formula  symmetry  system  theory  remark  result  measured
YTi2S4I  P4/mmm  -3% biaxial strain in the (001) plane, other dimensions held  r²SCAN  -  density of states within about 0.2 eV of the Fermi level 0.579 states/eV per atom; energy relative to the unstrained cell 35.38 meV/atom; mean in-plane stress, positive in tension -7.625 GPa  -
Al3Ga4P6As  R3m  -  PET-OMat-S (machine-learned potential)  without LO-TO splitting  highest zone-center phonon 447 cm⁻¹  -
CoRh4Si2  R-3m  spins up-up-down  HSE06  doubtful  energy relative to the parallel start -46.00 meV per Co atom  -
tetragonal RhTi  -  -3% uniaxial strain along [001]  r²SCAN  -  lattice constant a 2.989 Å; lattice constant c 3.292 Å; density 8.511 g/cm³; mean distance to the nearest neighbour 2.679 Å; shortest distance from Rh to its first shell of neighbours 2.679 Å; longest distance from Rh to its first shell of neighbours 2.989 Å  unstrained RhTi (P4/mmm): a = 2.988, c = 3.35 Å (diffraction); unstrained RhTi (phase not stated): density = 8.31 g/cm³
ZnMo2C  R3m  -  PBEsol  -  volume 12.9 Å³ per atom  -
ZnRh7  Fm-3m  -  HSE12s  -  volume 13.4 Å³ per atom  -
Pt5Mo3  Pmm2  +3.6% uniaxial strain along [100], other dimensions held  r²SCAN  -  mean distance to the nearest neighbour 2.654 Å; shortest distance from Pt to its first shell of neighbours 2.687 Å; longest distance from Pt to its first shell of neighbours 2.958 Å  -
ScNiGe  Pnma  -  PBE  -  magnetic moment 0.00 μB per atom  -
CsB3S5  P1  +3% uniaxial strain along [100]  HSE06  -  calculated smallest direct gap 3.648 eV; energy relative to the unstrained cell 3.763 meV/atom; uniaxial stress, positive in tension 1.586 GPa  -
Pd6IrCr  P4/mmm  -  LDA  -  magnetic moment 0.27 μB per atom  -
hexagonal diamond Si  P63/mmc  -  HSE06  -  onset of strong absorption (10 per μm) 3.166 eV; reflectance at 589 nm 31.75 %; refractive index at 589 nm 3.582; extinction coefficient at 589 nm 0.001; refractive index at 193 nm 1.354; extinction coefficient at 193 nm 3.083  Si (Fd-3m): refractive index = 3.49 (at 1350 nm)
Pb3CdSeTe3  Cm  +3% biaxial strain in the (001) plane, other dimensions held  v2-sregTM  -  calculated smallest direct gap 1.041 eV  -
CuAg3Se2  R32  -  HSE03  -  volume 21.6 Å³ per atom  -
Ba2SiO4  P21/m  -3.6% biaxial strain in the (100) plane, other dimensions held  r²SCAN  doubtful  hole mass (harmonic mean over directions) 5.698 m_e  -
VRhCoNi  Pmmm  on the lattice of VRhCoPt  MS-PBEl  doubtful  magnetic moment 0.21 μB per atom  -
Na4C4P3N  Amm2  -  HSE06  -  energy relative to the Fmm2 order -1.952 meV/atom  -
Sn2C3  Imm2  -  r2SCAN+rVV10  -  density of states within about 0.2 eV of the Fermi level 0.218 states/eV per atom  -
Pt8WNb3  Immm  -  HSE06  -  calculated band gap 0.00 eV  -
BiAgSr2  Fm-3m  -  PET-OMAD-S (machine-learned potential)  -  elastic Debye temperature 184.7 K  -
RhPbO3  P63/mmc  -  MACE-MPA-0 (machine-learned potential)  -  formation energy -0.86 eV per atom  -
Al6PAs5  R3  -  PET-MAD-S 1.6 (machine-learned potential)  -  shear modulus (Hill average) 41.27 GPa; Young's modulus (Hill average) 103.6 GPa; elastic constant C11 132.1 GPa; elastic constant C12 47.33 GPa; elastic constant C13 31.39 GPa; elastic constant C33 152.1 GPa  -
Ge5Si5C2  Cm  -  PET-OMat-S (machine-learned potential)  -  formation energy 0.34 eV per atom  -
In2AlPAs2  Pm  +1% uniaxial strain along [001]  r²SCAN  -  volume 25.7 Å³ per atom  -
RbCl  R3m  -  LDA  -  volume 32.3 Å³ per atom  RbCl (Fm-3m): volume = 35.63 Å³/atom (diffraction)
W4Mo3  I4/mmm  -1% uniaxial strain along [110]  PBEsol  doubtful  density of states within about 0.2 eV of the Fermi level 0.487 states/eV per atom  -
AgTlO2  R-3m  -  SevenNet-0 (machine-learned potential)  -  formation energy -0.52 eV per atom  -
Co6RhRu  Pmm2  -2% biaxial strain in the (001) plane  PBEsol  -  density of states within about 0.2 eV of the Fermi level 1.130 states/eV per atom; spin polarisation near the Fermi level -5.40 %; largest spin moment on one atom 1.607 μB; mean in-plane stress, positive in tension -10.10 GPa  -
Co7Ti  Fm-3m  -1.5% biaxial strain in the (001) plane  r²SCAN  doubtful  calculated band gap 0.00 eV  -
PdS2Br6  P-1  at 4 GPa  r2SCAN+rVV10  -  electron effective mass 0.49 electron masses  -
K2NiF4-type Ca2SiO4  I4/mmm  at 8 GPa  r²SCAN  -  volume 10.2 Å³ per atom  Ca2SiO4 (P21/c) at ambient pressure: volume = 12.24 Å³/atom (diffraction)
21R-SiC  R3m  at 2 GPa  GFN1-xTB (tight binding)  -  electron effective mass 0.58 electron masses  SiC (α, P63mc) at ambient pressure: electron mass = 0.6 m_e (averaged effective mass)
Hg2PdTa  P4/mmm  on the lattice of ZrPdHg2  MS-PBEl  -  density of states within about 0.2 eV of the Fermi level 1.040 states/eV per atom  -